1. Mn2Fe3Pt4Ni3 (Amm2): PBE average volume per atom 13 A^3/atom
2. Zn3MgO4 (Amm2, No. 38): PBEsol formation energy from the elements -1.8 eV per atom
3. Mn2RbF5 (Imma, No. 74): PBE+U formation energy from the elements -2.9 eV per atom
4. CuLuF2Cl2 (P4mm, No. 99): r²SCAN+rVV10 (remark: doubtful) harmonic mean of the directional hole effective masses 0.979 m₀
5. GeSi2 (Cm, No. 8), +2% axial strain in the [010] direction: PBEsol average volume per atom 21 A^3/atom
6. SiTi (I-4m2, No. 119): PBE density of states within about 0.2 eV of the Fermi energy 0.406 states/eV per atom, mean carrier speed at the Fermi energy 4.012 10⁵ m/s
7. MoWO6 (P4/mmm, No. 123): PET-OMAD-S (machine-learned potential) (remark: without LO-TO splitting) highest-frequency Γ mode without LO–TO splitting 934 cm⁻¹
8. V3MnLi2O8 (P6_3mc, No. 186): PBE (remark: doubtful: the gap is so narrow that the bands may be crossed or inverted) theoretical E_gap 0.1 eV
9. Zn3MgS3Se (P3m1, No. 156): PET-OMat-S (machine-learned potential) frequency of the lowest Γ-point optical mode (negative values denote imaginary frequencies) 44.34 cm⁻¹
10. ZnO (F-43m), -1.5% biaxial strain in the (111) plane: r²SCAN strain-induced change in total energy 4.273 meV atom⁻¹, mean in-plane normal stress in the tension-positive convention -3.845 GPa
11. AgLiGeS3 (P2_1, No. 4): PBEsol (remark: doubtful: it includes the strain energy of another functional's geometry) formation energy from the elements -0.6 eV per atom
12. CuPtV2Sc2 (P4/mmm, No. 123), at 8 GPa: WC density of states within about 0.2 eV of the Fermi energy 0.884 states/eV per atom
13. MoW3Se4Te4 (Pmm2, No. 25), +1% axial strain in the [001] direction: PBE+D3(BJ) harmonic mean of the directional hole effective masses 1.176 m₀, strain-induced change in total energy 0.975 meV atom⁻¹, σ_uniaxial (tensile > 0) 1.451 GPa
14. 24R-SiC (R3m), at 4 GPa: PBE theoretical minimum direct band gap 2.818 eV; vs expt.: SiC (3C, F-43m) at ambient pressure: smallest direct gap 6.0 eV (298 K)
15. NiMnVTi (P4mm, No. 99): PET-OMat-S (machine-learned potential) Voigt–Reuss–Hill shear modulus 56.67 GPa, E_Hill 153.8 GPa, elastic modulus C11 272.4 GPa, elastic modulus C12 128.8 GPa, elastic modulus C13 147.1 GPa, elastic modulus C33 226.4 GPa
16. PbAl2ZrO6 (P4/mmm): PBEsol theoretical E_gap 1.8 eV
17. MoGeSi (I4mm, No. 107), +4.5% axial strain in the [110] direction: PBE (remark: doubtful) density of states within about 0.2 eV of the Fermi energy 0.126 states/eV per atom
18. Ni2FeMn (Pmmm, No. 47), +0.75% (010) biaxial strain: PBEsol net magnetization 0.0 Bohr magnetons per atom
19. Ni2PdPt (R3m, No. 160): MACE-MPA-0 (machine-learned potential) (remark: without LO-TO splitting) highest-frequency Γ mode without LO–TO splitting 266 cm⁻¹
20. Al3GaMg2O8 (Cm, No. 8), +2.4% axial strain in the [010] direction: PBEsol harmonic mean of the directional hole effective masses 1.166 m₀, strain-induced change in total energy 2.548 meV atom⁻¹, σ_uniaxial (tensile > 0) 3.458 GPa
21. CdLiF3 (Pm-3m, No. 221): PET-MAD-S 1.6 (machine-learned potential) frequency of the lowest Γ-point optical mode (negative values denote imaginary frequencies) -78.52 cm⁻¹
22. TaHf2C3 (C2/m, No. 12): optB88-vdW density of states within about 0.4 eV of the Fermi energy 0.233 states/eV per atom
23. silver orthothioarsenite (R3c, No. 161): PBE0 theoretical E_gap 2.4 eV; vs expt.: optical gap 2.01 eV (with the transitions taken as indirect, at an unstated temperature, from a Tauc plot)
24. YCl3, sheet, -0.75% biaxial strain in its plane: LDA (VWN) harmonic mean of the directional hole effective masses 1.480 m₀
25. Ni3CoSi8 (Cmmm, No. 65), -3% axial strain in the [001] direction: MACE-MPA-0 (machine-learned potential) average volume per atom 13 A^3/atom
26. Ru2MoTiN2 (P4mm, No. 99): LDA formation energy from the elements -0.1 eV per atom
27. Ti3Zr3Hf2N8 (P2/m, No. 10), -1.5% (001) biaxial strain: vdW-DF-cx density of states within about 0.4 eV of the Fermi energy 0.344 states/eV per atom, strain-induced change in total energy 10.43 meV atom⁻¹, mean in-plane normal stress in the tension-positive convention -10.72 GPa
28. Zr3GeO8 (Immm, No. 71): PBE harmonic mean of the directional hole effective masses 1.881 m₀, Voigt–Reuss–Hill shear modulus 91.91 GPa, E_Hill 237.8 GPa
29. zinc-blende gallium(III) antimonide (F-43m, No. 216), +3% axial strain in the [110] direction: MACE-MPA-0 (machine-learned potential) (remark: without LO-TO splitting) highest-frequency Γ mode without LO–TO splitting 198 cm⁻¹; vs expt.: GaSb (F-43m): highest zone-centre phonon 226 cm⁻¹ (by Raman scattering, on a bulk sample)
30. Sc2Ga2AlN5 (R-3m): PBE theoretical E_gap 1.2 eV
31. HfMoCO (P3m1), on the lattice of HfMoCN: r²SCAN theoretical E_gap 0.0 eV
32. In5AlP6 (P-4m2), -2.4% uniaxial strain along [001]: PBE average volume per atom 25 A^3/atom